* Bi1 Sb1 Se2 Te1 [C2/m, No. 12]: vdW-DF-cx calculated smallest direct gap 0.282 eV [experiment: Bi1 Sb1 Se2 Te1 (alloy, R-3m): band gap = 0.26 eV (5 K, onset of infrared transmittance)]